Calculated properties

compound; symmetry; case; lab value; theory; remark; result
tetragonal copper gallium sulfide (CuGaS₂); P4/mmm; +2% uniaxial strain along [001]; -; PBEsol; -; softest optical mode frequency at q = 0 (negative if unstable) 68.28 cm⁻¹
tetragonal YSi₂NbO₈; I4̄; -1.2% biaxial strain in the (001) plane; -; PBE; -; "unit-cell parameter a 4.713 Å; c 10.90 Å; calculated density 5.018 g/cm^3; average nearest-neighbor distance ⟨dNN⟩ 1.745 Å; minimum first-shell distance around O 1.663 Å; maximum distance from O to its first-shell neighbors 1.675 Å"
MgCu2O4; I41/amd; -; -; PBE; -; ΔE relative to I41/a 22.03 meV atom⁻¹
monoclinic CoSb₂; P2₁/c; +1% uniaxial strain along [100], other dimensions held; -; PBE; -; "density of states within about 0.4 eV of the Fermi energy 0.323 states/eV per atom; E_strain 1.166 meV atom⁻¹; stress along the uniaxial loading direction (positive for tension) 1.901 GPa"
Cd; Fm-3m; -; Cd (P63/mmc): volume = 21.59 Å³/atom (diffraction); PBE; -; average volume per atom 22.2 Å3/atom
SiGe; P63/mmc; -; -; LDA; -; "density of states within about 0.2 eV of the Fermi energy 0.356 states/eV per atom; polycrystalline shear modulus in the Voigt-Reuss-Hill approximation 32.35 GPa; E_VRH 86.09 GPa; ΔE relative to Imm2 333.0 meV atom⁻¹"
monoclinic ThCN; C2/m; -1% biaxial strain in the (100) plane; -; HSE06; -; calculated minimum direct band gap 2.747 eV
In2SeS; -; sheet; -; PBE; doubtful; EA 4.48 eV
cubic potassium manganese hydride (KMnH₃); Pm3̄m; spins ferromagnetic; -; LDA; -; net magnetization 0.74 μ_B/atom
hexagonal La₅In₃ intermetallic; P6₃/mcm; -; -; PET-OMAD-S (machine-learned potential); doubtful: it relaxed to a cell whose proportions differ from the given one's by over 8%; softest optical mode frequency at q = 0 (negative if unstable) -72.85 cm⁻¹
tetragonal niobium molybdenum oxide (NbMoO₅); I4mm; -; -; WC; -; density of states within about 0.2 eV of the Fermi energy 0.282 states/eV per atom
B2 LiBr; -; -; LiBr (NaCl type, Fm-3m): formation enthalpy = -83.9 kcal/mol (298 K); SevenNet-0+D3(BJ) (machine-learned potential); -; ΔEf -1.53 eV/atom
SrSnO3; Imma; -; -; r2SCAN; -; ΔE relative to I4/mcm -2.78 meV atom⁻¹
cubic lutetium nickel phosphide (LuNiP); F4̄3m; -; -; r2SCAN; -; softest optical mode frequency at q = 0 (negative if unstable) 204.7 cm⁻¹
EuZn2CSe; P3m1; -1% biaxial strain in the (0001) plane; -; PBE; -; "maximum spin magnetic moment on a single atom 6.565 Bohr magnetons; E_strain 1.623 meV atom⁻¹; mean in-plane stress σ∥ (positive = tensile) -1.361 GPa"
tetragonal TiWRuAl₂ intermetallic; I4mm; -1% uniaxial strain along [100]; -; r2SCAN; -; "density of states within about 0.2 eV of the Fermi energy 0.666 states/eV per atom; stress along the uniaxial loading direction (positive for tension) -0.875 GPa"